First-principles data

formula; symmetry; system; method; remark; computed energy gap [eV]; observed
K2CdSbH; P21/m; -; HSEsol; -; 1.44; -
Ag₄Au₃; Immm, No. 71; -; HSE12s; -; 0.00; -
MoReSe₄; Pmmn, No. 59; -; HISS; -; 0.00; -
CaLa₄Y(101) surface; P4/mmm, No. 123; 10.7 Å thick film; HSEsol; -; 0.00; -
FrO₄Rb(010) surface; C2/m, No. 12; 6.4 Å thick film; r²SCAN; -; 0.00; -
CsRbSe₄Y₂; P-6m2, No. 187; -; HSE06; -; 2.80; -
NbTi(001) surface; P4/nmm, No. 129; 12.8 Å thick film; PBEsol; -; 0.00; -
NiAs-type niobium monosulfide; -; -; mBEEF; -; 0.00; -
Cd₂S₄Sn; I-4, No. 82; -; SOGGA11-X; -; 4.20; -
Mg2Pb3S3Se2; R3m; (11-20) surface, 4.0 Å film; HISS+SOC; -; 3.04; -
CdSbO2F; P21/m; -; HSE06+D3; -; 3.09; -
Ca₅N₂S₂; C2/m, No. 12; -; DD-RSH-CAM; -; 2.91; -
CMo₂N₂Ta(11-20) surface; P-6m2, No. 187; 5.8 Å thick film; optB88-vdW; -; 0.00; -
IrRh2Pt; P4/mmm; (110) surface, 9.6 Å film; HSE06; -; 0.00; -
Zr3Au3Cu2; P-62m; (10-10) surface, 17.8 Å film; SOGGA; -; 0.00; -
Al₃Ge₂LaLu₂Ni; Amm2, No. 38; -; r²SCAN; -; 0.00; -
Ni₄P₂Ti(001) surface; P4₂/mnm, No. 136; 7.0 Å thick film; SOGGA; -; 0.00; -
La₈Zn(110) surface; I4/mmm, No. 139; 15.1 Å thick film; vdW-DF; -; 0.00; -
IrNb₂Pd; -; film with its surfaces parallel to the (110) planes, thickness of about 8 Å, with substitution of the outermost Nb by Ti; HSE06; -; 0.00; -
Sr2NiO3Cl; -; (100) film, about 8 Å thick, with Mn for the outermost Ni; HSE06; -; 0.66; -
S₈TaZr₃; R-3m, No. 166; free-standing 2D crystal, number of layers: 1; HSE12; -; 0.00; -
double perovskite Ca₂FeO₆Os(010) surface; P2₁/c, No. 14; 11.0 Å thick film; r²SCAN; doubtful: the run may have ended in a false, metastable or unconverged electronic or spin state; 0.27; bulk Ca2FeO6Os (P21/c): band gap 1.2 eV
BaNb₂O₈Sn(110) surface; C2/m, No. 12; 10.0 Å thick film; HSE06; -; 5.43; -
Ga₂InSn(101) surface; P4/nmm, No. 129; 4.1 Å thick film; HSE06; -; 0.00; -
Ca4SnTe5; I4/mmm; -; HSE06; -; 1.16; -
Br₂Cl₄Cs₂Zr; C2/m, No. 12; -; HSEsol; -; 4.45; -
Cd₃Hg₂O₆Zn; C2/m, No. 12; -; TPSS; -; 0.78; -
Al₃AsGaPSb₂; Cm, No. 8; -; LDA; -; 0.47; -
BiCa₂MnO₆(010) surface; C2/m, No. 12; 11.1 Å thick film; PBEsol+DMFT; not the ground state; 0.41; -
MgP₂Zn₂(11-20) surface; P-3m1, No. 164; 5.9 Å thick film; HISS; -; 1.51; -
Ga₂IrLa₅(100) surface; Pbam, No. 55; 15.8 Å thick film; HSE06; -; 0.00; -
AsPSb₂Sr₆; Pmm2, No. 25; -; HSE06; -; 1.41; -